DFT results

- orthorhombic PtCoF₄ (space group Cmmm), constrained to the CoNiF₄ lattice: DFT-PBE (remark: doubtful: the run may have ended in a false, metastable or unconverged electronic or spin state) theoretical energy band gap 0.00 eV
- monoclinic SbNbCl₈ (space group C2/m): DFT-r2SCAN theoretical energy band gap 0.00 eV
- Ca2ZrSnO6 (space group Fm-3m): DFT-PBEsol theoretical energy band gap 3.70 eV
- TaWMo2Se8 (space group P-6m2), -2.4% biaxial strain in the (0001) plane, other dimensions held: DFT (LDA) theoretical energy band gap 0.00 eV
- trigonal SiSe₂ (space group P3₁21), (0001) plane strained biaxially by +0.5%: GW (G₀W₀@PBEsol) theoretical energy band gap 2.30 eV; vs experiment: unstrained SiSe2 (phase not stated): band gap 2.4 eV
- rhombohedral SnCdS₂ (space group R3m), -1.5% strain applied along the [11̄00] axis: PBE+D3(BJ) theoretical energy band gap 0.55 eV
- orthorhombic SiGe (space group Pmma), +1% biaxial strain parallel to (001), zero out-of-plane strain: GFN1-xTB (tight binding) theoretical energy band gap 0.00 eV; vs experiment: Si0.5Ge0.5 (alloy, amorphous): optical gap 1.43 eV (film, hydrogenated a-Si,Ge:H, about 50 at.% Ge, magnetron sputtered, Tauc plot)
- tetragonal Zr₂LaKO₆ (space group P4/mmm): DFT-r2SCAN theoretical energy band gap 3.59 eV
- trigonal ZnCuSSe (space group P3m1), (101̄0) plane strained biaxially by -1%: WC theoretical energy band gap 0.00 eV
- tetragonal Ir₄PtRuSi₆ (space group I4̄2m), constrained to the RuPtNi₄Si₆ lattice: DFT-PBEsol theoretical energy band gap 0.00 eV
- hexagonal SnNaP (space group P6₃mc): DFT-HSE06 theoretical energy band gap 1.07 eV; vs experiment: optical gap 0.95 eV (from a Tauc plot for an indirect gap, at an unstated temperature, by diffuse reflectance)
- rhombohedral ZnMgGe₂O₆ (space group R3): DFT-PBE theoretical energy band gap 3.24 eV